Th2S3-type Ti2O3 (Pnma), Pb substituting for Ti (site 2 of 2), 1 in 16
functional: HSE06
theoretical widest DOS gap near the Fermi level E_F: 0.706 eV
theoretical energy of the lowest unoccupied state relative to the highest occupied state: 0.706 eV
total spin moment per cell: 0.000 μB
largest on-site spin moment: 0.657 μB
measured: undoped Ti2O3 (phase not stated): band gap 0.2 eV (semiconducting phase below 390 K)

cotunnite hafnia (#62), silver atom occupying a hafnium lattice site, sublattice concentration 1/8
functional: HSE06
theoretical widest DOS gap near the Fermi level E_F: 3.481 eV
theoretical energy of the lowest unoccupied state relative to the highest occupied state: 1.543 eV
total spin moment per cell: 1 μB
largest on-site spin moment: 0.289 μB
measured: undoped HfO2 (phase not stated): band gap 5.8 eV (approximate value)

Pb4SnSe5 (C2/m), neutral Sn-on-Pb antisite (site 2 of 2), 30-atom cell
functional: HSE06
theoretical widest DOS gap near the Fermi level E_F: 0.485 eV
theoretical energy of the lowest unoccupied state relative to the highest occupied state: 0.485 eV

Cd3Zn5S5Se3 (#8), neutral cadmium-on-zinc antisite defect (site 3 of 5), 32-atom host supercell
functional: HSE06
theoretical widest DOS gap near the Fermi level E_F: 2.276 eV
theoretical energy of the lowest unoccupied state relative to the highest occupied state: 2.276 eV

MoSeTe (#186)
functional: DD-RSH-CAM
theoretical widest DOS gap near the Fermi level E_F: 1.105 eV
theoretical energy of the lowest unoccupied state relative to the highest occupied state: 1.105 eV

γ-Ba4Ta2O9 (#176), rhenium atom occupying a tantalum lattice site, sublattice concentration 1/4
functional: HSE06
theoretical widest DOS gap near the Fermi level E_F: 2.351 eV
theoretical energy of the lowest unoccupied state relative to the highest occupied state: 1.344 eV
total spin moment per cell: 2 μB
largest on-site spin moment: 1.534 μB

BaO6Cl2 (Fdd2), F substituting for O (site 2 of 3), 1 in 24
functional: DD-r2SCANH
remark: doubtful
theoretical widest DOS gap near the Fermi level E_F: 5.569 eV

ZnO2 (zinc peroxide) (#205)
functional: r2SCAN+rVV10
theoretical widest DOS gap near the Fermi level E_F: 2.858 eV
theoretical energy of the lowest unoccupied state relative to the highest occupied state: 2.858 eV
measured: ZnO2 (Pa-3): band gap 4.5 eV (nanostructure, optical measurement)

Ag2CO3 (silver carbonate) (#11), indium atom occupying a silver lattice site, sublattice concentration 1/12
functional: LDA
theoretical widest DOS gap near the Fermi level E_F: 0.809 eV
theoretical energy of the lowest unoccupied state relative to the highest occupied state: 0.809 eV
measured: undoped Ag2CO3 (monoclinic, P21/m): band gap 2.36 eV (powder, UV-vis diffuse reflectance)

potassium barium thallium iodide (KBa2TlI6) (#146), sodium atom occupying a barium lattice site (site 1 of 2), sublattice concentration 1/8
functional: CAM-B3LYP
theoretical widest DOS gap near the Fermi level E_F: 4.204 eV
theoretical energy of the lowest unoccupied state relative to the highest occupied state: 3.085 eV
total spin moment per cell: 1 μB
largest on-site spin moment: 0.261 μB

In6Al2P7Sb (#160)
functional: LC-ωPBE
theoretical widest DOS gap near the Fermi level E_F: 4.388 eV
theoretical energy of the lowest unoccupied state relative to the highest occupied state: 4.388 eV

NaCaVO4 (Cmcm), Ti substituting for V, 1 in 4
functional: r2SCAN
remark: doubtful
theoretical widest DOS gap near the Fermi level E_F: 3.578 eV

post-perovskite magnesium metagermanate, molybdenum atom occupying a germanium lattice site, sublattice concentration 1/6
functional: HISS
theoretical widest DOS gap near the Fermi level E_F: 3.173 eV
theoretical energy of the lowest unoccupied state relative to the highest occupied state: 3.173 eV
total spin moment per cell: 2 μB
measured: undoped MgGeO3 (Pbca): optical gap 5.68 eV (polycrystal, 295 K, diffuse reflectance)

Cd3Hg4ZnTe8 (Pm), neutral Te-on-Hg antisite (site 2 of 4), 32-atom cell
functional: HSE06
theoretical widest DOS gap near the Fermi level E_F: 0.829 eV
theoretical energy of the lowest unoccupied state relative to the highest occupied state: 0.829 eV

Ga8As3Sb5 (#38), tellurium atom occupying an antimony lattice site (site 3 of 4), sublattice concentration 1/10
functional: HSE06
theoretical widest DOS gap near the Fermi level E_F: 0.546 eV
theoretical energy of the lowest unoccupied state relative to the highest occupied state: 0.000 eV

cesium bismuth chloride (Cs2BiCl5) (#107)
functional: HSE06
theoretical widest DOS gap near the Fermi level E_F: 4.320 eV
theoretical energy of the lowest unoccupied state relative to the highest occupied state: 4.320 eV